Computed values

Q: What does DFT (LDA) give for Mg7 S5 Se1 Te1 in R3m (remark: doubtful: it includes the strain energy of another functional's geometry)?
A: The formation enthalpy is -1.45 eV/atom.

Task: estimate the optB88-vdW result for Cd5 Hg1 O6 in C2/m (remark: doubtful: it includes the strain energy of another functional's geometry).
Answer: formation enthalpy -1.18 eV/atom

Q: What does rev-vdW-DF2 give for Hf1 In1 Zr4 in Cmmm?
A: The formation enthalpy is -0.13 eV/atom.

Task: estimate the r2SCAN+SOC result for Rh1 Ru1 Ti6 in I4/mmm.
Answer: formation enthalpy -0.43 eV/atom

Task: estimate the MACE-MPA-0 (machine-learned potential) result for Ir1 Os3 Ta12 in I4/mmm.
Answer: formation enthalpy -0.29 eV/atom

Q: What does DFT (LDA) give for Ge1 W1 Zr1 in P4/nmm (remark: doubtful: it includes the strain energy of another functional's geometry)?
A: The formation enthalpy is -0.47 eV/atom.

Q: What does MS-B86bl give for C2 V2 W1 in Cmc21 (remark: doubtful: it includes the strain energy of another functional's geometry)?
A: The formation enthalpy is -0.34 eV/atom.

Q: What does DFT-HSE06 give for ZrIrAl in P-62m (remark: doubtful: it includes the strain energy of another functional's geometry)?
A: The formation enthalpy is -1.07 eV/atom.

Task: estimate the DFT-PBEsol result for Cd1 Cu2 Sn1 Te4 in Aem2 (remark: doubtful: it relaxed to a cell whose proportions differ from the given one's by over 8%).
Answer: formation enthalpy -0.12 eV/atom

Task: estimate the MACE-MPA-0 (machine-learned potential) result for Cu5 Mn1 Sb1 in P4/mmm.
Answer: formation enthalpy 0.12 eV/atom

Task: estimate the DFT-PBEsol result for Ta1 V5 in P-62m.
Answer: formation enthalpy 0.30 eV/atom

Q: What does DFT-r2SCAN give for Hf2 N5 Ru3 in I4/mmm?
A: The formation enthalpy is -0.52 eV/atom.

Q: What does BLYP give for C1 Pb6 Si3 in I-4m2 (remark: doubtful: it includes the strain energy of another functional's geometry)?
A: The formation enthalpy is 0.52 eV/atom.

Task: estimate the r2SCAN+rVV10+SOC result for H7 N1 Pb2 S1 in Cc (remark: doubtful: it includes the strain energy of another functional's geometry).
Answer: formation enthalpy -0.05 eV/atom

Task: estimate the PBEsol+D3(BJ) result for As1 In6 P4 Sb1 in P3m1 (remark: doubtful: it includes the strain energy of another functional's geometry).
Answer: formation enthalpy -0.08 eV/atom

Task: estimate the DFT-PBEsol result for CaZn3In in I4mm.
Answer: formation enthalpy -0.22 eV/atom

Task: estimate the DFT-PBEsol result for Sc4ZrSe in C2/c.
Answer: formation enthalpy -0.43 eV/atom

Task: estimate the AM05 result for Ca6 In2 O1 in Fm-3m (remark: doubtful: it includes the strain energy of another functional's geometry).
Answer: formation enthalpy -0.93 eV/atom

Task: estimate the DFT-r2SCAN result for ordered HfSi1.25Ge0.75 in Cm.
Answer: formation enthalpy -0.51 eV/atom

Q: What does PET-OMat-S (machine-learned potential) give for C2 Mn5 in C2/c?
A: The formation enthalpy is -0.16 eV/atom.

Task: estimate the WC result for gamma''-NbNi3 in I4/mmm (remark: doubtful: it includes the strain energy of another functional's geometry).
Answer: formation enthalpy -0.32 eV/atom
When NbNi3 (Pmmn) is measured, the formation enthalpy is -130 kJ/mol (give or take 0.049, by calorimetry).

Q: What does PET-OMat-S (machine-learned potential) give for C1 Fe2 P2 Sr2 in C2/m?
A: The formation enthalpy is -0.65 eV/atom.

Task: estimate the DFT (LDA) result for BiInO3 (bismuth indate) in Pcca (remark: doubtful: it includes the strain energy of another functional's geometry).
Answer: formation enthalpy -1.61 eV/atom

Task: estimate the DFT-HSE06 result for LaCrCl2F4 in I4/mmm (spins ferromagnetic) (remark: doubtful: it includes the strain energy of another functional's geometry).
Answer: formation enthalpy -3.09 eV/atom